We ran r²SCAN+rVV10 on cubic SrTiO3 (space group Pm-3m) and found that its E_coh is 6.61 eV/atom.
In the lab, PdSe2 (Pbca) shows a highest zone-centre phonon of 271.5 cm⁻¹ (orthorhombic puckered pentagonal layered, 300 K, Raman). When orthorhombic palladium diselenide is calculated with PET-MAD, harmonic, on a structure that the potential relaxed and DFT didn't (remark: without LO-TO splitting), the ω_max(Γ) is 263 cm-1.
We ran r²SCAN, corrected for spin-orbit coupling on CeOs4P12 (space group Im-3, cubic) and found that its formation energy from the elements is -0.71 eV/atom.
In the lab, BrCuSe3 (Pmna) shows a = 14.363, b = 4.488, c = 7.696 Å (diffraction, on the paper's own axes). We ran PBE+D3 on BrCuSe3 (space group Pmna, orthorhombic) and found that its unit-cell edge length a is 14.349 Å, its unit cell dimension b is 4.416 Å and its lattice constant c is 7.641 Å.